DFT results

With GGA-PBEsol, we obtain for rock-salt BaTe (Fm$\bar{3}$m) a volume of 42.1 Å^3/atom. In the lab, it shows a volume of 42.62 Å³/atom (diffraction).
Calculations on Ti$_2$SrBaO$_6$ (P4/mmm) (1 + 1 superlattice) with GGA-PBE (remark: doubtful) yield a hole effective mass (harmonic mean over directions) of 1.158 m_e.
With r2SCAN meta-GGA, we obtain for AuCsO (Cmcm) a ΔH$_f$ of -0.94 eV per atom.
With rev-vdW-DF2, we obtain for an atomically thin sheet of Ge$_2$Sb$_2$S$_5$ (two layers, turned 180°, S over a deeper S) a CBM depth below vacuum of 5.08 eV.
With GGA-PBEsol, we obtain for SnCu$_2$Ag (Pmm2) a ΔH$_f$ of 0.03 eV per atom.
Calculations on GaInAs$_2$ (P$\bar{4}$m2) with GGA-PBEsol yield a volume of 25.4 Å^3/atom.
With GFN1-xTB (tight binding), we obtain for Al$_2$GaInP$_4$ (Pm) (1 + 1 superlattice) a volume of 22.7 Å^3/atom.
With r²SCAN+rVV10, we obtain for PtPdTe$_2$ (P2$_1$/m) a computed VBM–CBM gap of 0.00 eV.
With RPBE, we obtain for Ta$_2$CN (P$\bar{6}$m2) (1 + 1 superlattice) a density of states within about 0.4 eV of the Fermi energy of 0.509 states/eV per atom.
Calculations on an atomically thin sheet of ZrCl with GGA-PBEsol (remark: doubtful) yield a density of states within about 0.2 eV of the Fermi energy of 0.250 states/eV per atom.
Calculations on Sn2Pb2S2SeTe (Pm) (2 + 2 superlattice) with GGA-PBEsol yield a volume of 28.3 Å^3/atom.
Calculations on GeC3 (P-4m2) with r2SCAN meta-GGA yield a computed VBM–CBM gap of 1.61 eV.
Calculations on InB$_2$P$_2$As (I$\bar{4}$m2) with GGA-PBEsol yield a density of states within about 0.4 eV of the Fermi energy of 0.076 states/eV per atom.
With PBE+D3(BJ), we obtain for an atomically thin sheet of PtClBr (two layers, parallel, Br over Cl) (remark: doubtful) a WF of 5.20 eV.
Calculations on an atomically thin sheet of WTe$_2$ (two layers, parallel, Te over a hollow) with GGA-PBE yield a computed minimum direct energy gap of 1.036 eV.
With WC, we obtain for MgZnPI (Pc) (2 + 2 superlattice) (remark: doubtful) a hole effective mass (harmonic mean over directions) of 0.317 m_e.
Calculations on Ni$_2$Y (Fd$\bar{3}$m) with GGA-PBE (remark: doubtful: it includes the strain energy of another functional's geometry) yield a ΔH$_f$ of -0.40 eV per atom.
Calculations on Ag2CoSn (Pm) with DFT-LDA (remark: doubtful: it includes the strain energy of another functional's geometry) yield a ΔH$_f$ of 0.17 eV per atom.
With GGA-PBE, we obtain for GaSbAl$_2$N$_2$As$_2$ (P3m1) (1 + 1 superlattice) a density of states within about 0.4 eV of the Fermi energy of 0.141 states/eV per atom.
Calculations on GaAlB$_4$N$_6$ (Pm) (1 + 1 superlattice) with vdW-DF-C09 yield an electron effective mass of 0.43 m_e.
With EAM (force field), we obtain for CuNiPt (P3m1) an elastic constant C$_{44}$ of 47.09 GPa and a maximum phonon frequency at Γ (simulation cell) of 264.8 1/cm.
Calculations on fcc Ir with r2SCAN meta-GGA yield a volume of 14.3 Å^3/atom. Experiment gives Ir (Fm-3m) a volume of 14.15 Å³/atom (diffraction).
With PET-OMAD-S (machine-learned potential), we obtain for Hg$_2$SSe (P3m1) a volume of 27.0 Å^3/atom.
Calculations on a sheet of InS with rVV10 yield an ionization energy of 6.50 eV.